First-principles data

Within HSE, orthorhombic Al3B2As5 (Imm2, no. 44) ((100)-plane biaxial strain: -1.5%) is found to have a volume of 18.4 Å3/atom.

Within HSE03, monoclinic Sn4STe3 (C2/m, no. 12) is found to have a volume of 30.1 Å3/atom.

Ag3SnF7 (Cm) was studied in r²SCAN, where its volume equals 14.2 Å3/atom.

Within SevenNet-0+D3(BJ) (machine-learned potential), α-Zn2V2O7 (C2/c) (-0.5% uniaxial strain along [001]) is found to have a volume of 13.4 Å3/atom. As measured, unstrained Zn2V2O7 (C2/m) has a volume of 12.71 Å³/atom (diffraction).

Within r²SCAN, triclinic Ag3PdAuSn (P1, no. 1) is found to have a volume of 17.6 Å3/atom.

monoclinic barium yttrium tantalate (Ba2YTaO6) (C2/m, no. 12) was studied in MACE-MPA-0 (machine-learned potential), where its volume equals 15.6 Å3/atom.

Within GGA-PBEsol, tetragonal TiCuGeSi (P4/nmm, no. 129) is found to have a volume of 14.0 Å3/atom.

cubic AcSCl (F-43m, no. 216) ((111)-plane biaxial strain: -0.5%) was studied in HSE, where its volume equals 28.9 Å3/atom.

Within PET-OMAD-S (machine-learned potential), monoclinic Cd3Zn3S2Te4 (Cm, no. 8) ((001)-plane biaxial strain: +1.5%) is found to have a volume of 28.3 Å3/atom.

Within r²SCAN+rVV10, A15 Nb3Bi is found to have a volume of 19.0 Å3/atom.

Within PET-OMat-S (machine-learned potential), rhombohedral MgCdO2 (R-3m, no. 166) is found to have a volume of 11.6 Å3/atom.

orthorhombic Ga5P4Sb (Imm2, no. 44) ((100)-plane biaxial strain: +1%) was studied in HSE, where its volume equals 22.2 Å3/atom.

trigonal Mg3Mn2HgS6 (P3m1, no. 156) was studied in HSE (remark: not the ground state), where its volume equals 23.2 Å3/atom.

Within r²SCAN+D3(BJ)-ATM, SiO2 (I-4) is found to have a volume of 15.6 Å3/atom. Experiment gives SiO2 (P3121) a volume of 12.58 Å³/atom (diffraction).

monoclinic Pt4Pd3Au5 (Cm, no. 8) was studied in r²SCAN+SOC, where its volume equals 16.0 Å3/atom.

orthorhombic HfNb2 (Cmcm, no. 63) was studied in PET-MAD-S 1.6 (machine-learned potential), where its volume equals 19.5 Å3/atom.